DFT results

## Sr2TiMoO6 (space group I4/m), Al substituting for Ti, 1 in 4
DFT-PBEsol results
a-axis lattice constant: 5.521 angstrom
lattice parameter c: 7.808 angstrom
mean dopant-site bond length (CN = 6): 1.915 angstrom
ΔV/V (per-atom volumes): -1.278 %

## hexagonal TlGaSeTe (space group P-6m2, No. 187), Ge dopant on a Ga site (Ge(Ga)), 1 in every 8 substituted
PBE+D3(BJ) results
a-axis lattice constant: 4.129 angstrom
lattice parameter c: 16.36 angstrom
mean dopant-site bond length (CN = 4): 2.659 angstrom
ΔV/V (per-atom volumes): 0.062 %

## delafossite CuAlO2 (space group R-3m, No. 166), Au dopant on an Al site (Au(Al)), 1 in every 7 substituted
DFT (r2SCAN) results
a-axis lattice constant: 2.913 angstrom
lattice parameter c: 17.03 angstrom
mean dopant-site bond length (CN = 6): 2.173 angstrom
ΔV/V (per-atom volumes): 5.371 %

## GeSi7 (space group R3)
DFT-PBE results
a-axis lattice constant: 9.499 angstrom
lattice parameter c: 5.801 angstrom

## tetragonal ordered InP0.5As0.5 (space group P-4m2, No. 115), Cd dopant on an In site (Cd(In)), 6.25% Cd-doped
DFT-PBEsol results
a-axis lattice constant: 4.224 angstrom
lattice parameter c: 5.985 angstrom
mean dopant-site bond length (CN = 4): 2.575 angstrom
ΔV/V (per-atom volumes): -0.304 %

## B2 CoFe
DFT-PBE results
a-axis lattice constant: 2.851 angstrom
density ρ: 8.225 g/cc
⟨dNN⟩: 2.469 angstrom
shortest interatomic distance d_min: 2.469 angstrom
expt.: a = 2.855 Å (CsCl type (B2)), density 8.2 g/cm³ (wairauite)

## PtPdSi2 (space group Pmc21), As substituting for Si (next to 4 Pd, 2 Pt and 2 Si), under +2.4% of biaxial strain in the (010) plane (on the ordered crystal's own axes), 12.5% As
DFT-PBEsol results
a-axis lattice constant: 3.616 angstrom
b-axis lattice constant: 5.929 angstrom
lattice parameter c: 5.680 angstrom
mean dopant-site bond length (CN = 8): 2.683 angstrom
ΔV/V (per-atom volumes): 1.097 %

## tetragonal GdBi2O4Cl (space group P4/mmm, No. 123)
DFT-PBEsol results
a-axis lattice constant: 3.869 angstrom
lattice parameter c: 8.867 angstrom
density ρ: 8.442 g/cc
⟨dNN⟩: 2.389 angstrom
Cl–neighbour distance averaged over the 20 closest atoms: 3.549 angstrom
expt.: a = 3.876, c = 8.922 Å (diffraction)

## orthorhombic Ag3Al5 (space group Amm2, No. 38)
DFT-PBEsol results
a-axis lattice constant: 2.899 angstrom
b-axis lattice constant: 7.978 angstrom
lattice parameter c: 11.24 angstrom

## monoclinic ordered GaP0.8As0.2 (space group Cm, No. 8), Ge dopant on a Ga site (Ge(Ga)) (site 2 of 5), 1 in every 15 substituted
DFT-PBEsol results
a-axis lattice constant: 12.85 angstrom
b-axis lattice constant: 3.888 angstrom
lattice parameter c: 9.490 angstrom
mean dopant-site bond length (CN = 4): 2.394 angstrom
ΔV/V (per-atom volumes): 0.397 %

## CdSiAs2 (space group R3m)
DFT-PBE results
a-axis lattice constant: 4.161 angstrom
lattice parameter c: 20.59 angstrom
density ρ: 4.686 g/cc
⟨dNN⟩: 2.439 angstrom
shortest interatomic distance d_min: 2.304 angstrom
expt.: CdSiAs2 (chalcopyrite, I-42d): density 5.117 g/cm³ (X-ray)

## MgTa2O6 (space group P42/mnm), Ir substituting for Ta, 1 in 8
DFT-PBEsol results
a-axis lattice constant: 4.711 angstrom
lattice parameter c: 9.191 angstrom
mean dopant-site bond length (CN = 6): 1.975 angstrom
ΔV/V (per-atom volumes): -0.621 %